{"formula": "Pb4SSe3", "sg": "Pmm2", "xc": "PET-OMAD-S (machine-learned potential)", "average volume per atom [Å³ per atom]": 28}
{"formula": "m-zirconium(IV) oxide", "case": "-1% uniaxial strain along [001]", "experiment": "unstrained ZrO2 (P21/c): volume = 11.74 Å³/atom (diffraction)", "xc": "SevenNet-0 (machine-learned potential)", "average volume per atom [Å³ per atom]": 12}